r2SCANh gives Ruddlesden–Popper Sr3Ti2O7 (I4/mmm) a calculated least direct gap of 3.49 eV, a density of 5.08 g/cm³ and an energy above competing phases of -2 meV/atom. HSE06 gives RbAsCl6 (R-3m) a calculated least direct gap of 1.67 eV. PBE predicts that ZnV2O6 (C2/m) has a calculated least direct gap of 2.41 eV. HSE06 predicts that LiMg4B3N6 (Im-3m) has a calculated least direct gap of 2.40 eV. HSE06 predicts that LiOsWO6 (R3) has a calculated least direct gap of 1.03 eV and a density of 7.94 g/cm³. HSE06 predicts that Ni(SH)2 (R-3) has a calculated least direct gap of 2.64 eV. HSE06 gives Cs2CeAt6 (P6_3mc) a calculated least direct gap of 1.53 eV. HSE06 predicts that ordered AgTe0.5S1.5 (Cc) has a calculated least direct gap of 1.98 eV. PBE gives Na2LiAs (P6_3/mmc) a calculated least direct gap of 0.43 eV. PBE predicts that BaSnS3 (Pnma) has a calculated least direct gap of 1.05 eV. HSE06 predicts that Na2PdH3 (Cmmm) has a calculated least direct gap of 2.35 eV, a density of 2.86 g/cm³ and an energy above competing phases of 19 meV/atom. When Ni(CN)2 (I41/amd) is measured, the band gap is 2.0 eV (powder, diffuse reflectance edge). HSE06 gives Ni(CN)2 (Fmm2) a calculated least direct gap of 4.46 eV. Experiment gives BeAl2O4 (Pnma) a band gap of 9.0 eV (single crystal, 300 K, estimate from VUV reflection and luminescence excitation spectra). Experiment gives BeAl2O4 (chrysoberyl, orthorhombic, Pnma) a density of 3.6997 g/cm³ (X-ray). HSE06 predicts that BeAl2O4 (P6_3mc) has a calculated least direct gap of 8.62 eV, a density of 3.73 g/cm³ and an energy above competing phases of 32 meV/atom. HSE06 gives AsF3 (Pna2_1) a calculated least direct gap of 6.87 eV. HSE06 gives LuCuO2 (R-3m) a calculated least direct gap of 4.08 eV. HSE06 predicts that Na4BaO3 (Imm2) has a calculated least direct gap of 3.27 eV, a density of 3.23 g/cm³ and an energy above competing phases of 76 meV/atom. HSE06 gives Na2GeVO5 (P4/nmm) a calculated least direct gap of 3.84 eV and a density of 3.69 g/cm³. r2SCAN+U gives Pb2CoWO6 (C2/m) a calculated least direct gap of 2.52 eV. r2SCAN+rVV10 predicts that VOBrCl (C2) has a calculated least direct gap of 1.47 eV. HSE06 predicts that Tl2Cu2ZrTe4 (P42/mcm) has a calculated least direct gap of 1.41 eV. In experiments on MgI2 (P-3m1), the density is 4.43 g/cm³ (observed density). HSE06+D3 predicts that CdI2-type MgI2 (P-3m1) has a calculated least direct gap of 4.88 eV, a density of 4.77 g/cm³ and an energy above competing phases of -705 meV/atom. r2SCAN+U gives CsCo2F7 (I4/mcm) a calculated least direct gap of 2.47 eV. r2SCANh predicts that Sr2InNbO6 (P21/c) has a calculated least direct gap of 5.29 eV, a density of 5.97 g/cm³ and an energy above competing phases of -35 meV/atom. r2SCAN predicts that PdTeS (Pc) has a calculated least direct gap of 0.75 eV.